When Nb incorporated on the Zr sublattice (Nb_Zr) in MgCu2-type ZrV₂ (1 in 8) is calculated with vdW-DF-C09 (remark: doubtful: it includes the strain energy of another functional's geometry), the substitution energy is -0.17 eV.
When a (100)-oriented SrCu₂O₃ surface (Cmmm) (6.0 Å film) is calculated with DFT-PBE, the work function is 4.09 eV.
We ran rigid-ion Morse (force field) on titanium dioxide (P3₂21) and found that its volume is 19.2 A^3/atom. When TiO2 (P42/mnm) is measured, the volume is 10.38 Å³/atom (diffraction).
We ran optB86b-vdW on Sn incorporated on the P sublattice (Sn_P) (next to 3 Al and 1 In) in CuPt-ordered InAlP₂ (1 in 14) (remark: doubtful: the moment doesn't fit the electron count, so bands are partly filled on this k-mesh) and found that its total spin magnetic moment of the cell is 0.776 Bohr magnetons and its maximum spin magnetic moment on a single atom is 0.134 Bohr magnetons.
When B2 PdCu (Pm-3m) is calculated with DFT (r2SCAN), the volume is 13.2 A^3/atom. When it is measured, the volume is 13.34 Å³/atom (diffraction).
When TaReSi₄ (C2/m) is calculated with vdW-DF2, the calculated VBM–CBM gap is 0.00 eV.
When AlAsO4 (I-4) is calculated with DFT-PBE (remark: doubtful), the mh* (harmonic average over directions) is 6.223 m_e.
We ran MACE-MPA-0 (machine-learned potential) on a (110)-oriented chalcopyrite copper aluminum diselenide surface (3.9 Å film) and found that its specific surface energy is 0.34 J/m².